Computed values

[GGA-PBE] W3TaN4 (Amm2, No. 38), +2% biaxial strain in the (001) plane: DOS within ~0.2 eV of E_F = 0.501 states/eV per atom, energy difference ΔE with respect to the unstrained lattice = 18.56 meV atom⁻¹, mean biaxial stress (tension positive) = 13.87 GPa
[GGA-PBEsol] D023 zirconium trialuminide, at 15 GPa: average volume per atom = 15.3 A^3/atom; vs observed: ZrAl3 (I4/mmm) at ambient pressure: volume = 17.34 Å³/atom (diffraction)
[PET-MAD-S 1.6+D3(BJ) (machine-learned potential)] indium monotelluride (InTe) (C2/m, No. 12), on the lattice of InSe: lowest optical phonon frequency at Γ (imaginary shown as negative) = 45.01 cm⁻¹
[PET-OMAD-S (machine-learned potential)] SnZnAu2Se4 (Aem2, No. 39): formation energy = -0.16 eV atom⁻¹
[GGA-PBEsol] aktashite (Hg3Cu6As4S12), +3% uniaxial strain along [0001], other dimensions held (remark: without LO-TO splitting): maximum zone-center phonon frequency (no LO-TO splitting) = 359 cm⁻¹
[GGA-PBE] HLuO2 (Pmn21, No. 31): density ρ = 7.733 g/cc, average nearest-neighbor distance ⟨d_NN⟩ = 1.473 Å, unit cell dimension a = 3.420 Å, lattice constant b = 4.819 Å, length of lattice vector c = 5.420 Å, ⟨d_NN⟩ (Lu site, 6-fold coordination) = 2.267 Å
[GGA-PBE] YLuO3 (P3m1, No. 156): calculated VBM–CBM gap = 4.29 eV
[MACE-MPA-0 (machine-learned potential)] NiPdSi2 (Pmn21, No. 31), -0.5% uniaxial strain along [001]: energy difference ΔE with respect to the unstrained lattice = 0.150 meV atom⁻¹, stress along the uniaxial loading direction (positive for tension) = -0.714 GPa
[GGA-PBE] AlIn2P2Sb (Imm2, No. 44), +1.5% biaxial strain in the (100) plane: energy difference ΔE with respect to the unstrained lattice = 4.120 meV atom⁻¹, mean biaxial stress (tension positive) = 1.584 GPa
[GGA-PBE] rutile TiO2 (P42/mnm), +1% uniaxial strain along [001]: average transverse strain = -0.345 %
[PET-MAD-S 1.6 (machine-learned potential)] GaAl3N4 (P3m1): formation energy = -1.40 eV atom⁻¹
[rSCAN] TaMoNbWN4 (Pmm2): DOS within ~0.2 eV of E_F = 0.385 states/eV per atom
[SevenNet-l3i5 (machine-learned potential)] Sr3HfTi2O9 (P4/mmm): formation energy = -3.20 eV atom⁻¹
[Tersoff (force field)] ordered Si0.5Ge0.5 (P3m1, No. 156), +1% biaxial strain in the (10-10) plane: lowest optical phonon frequency at Γ (imaginary shown as negative) = 103.8 cm⁻¹
[GGA-PBEsol] zinc-blende aluminum phosphide (F-43m, No. 216), -1% biaxial strain in the (001) plane: static dielectric constant = 10.4; vs observed: unstrained AlP (F-43m): static permittivity = 9.8 (300 K)
[PW91] zirconium silicate (ZrSiO4) (Cmmm, No. 65): average electron effective mass = 0.59 m₀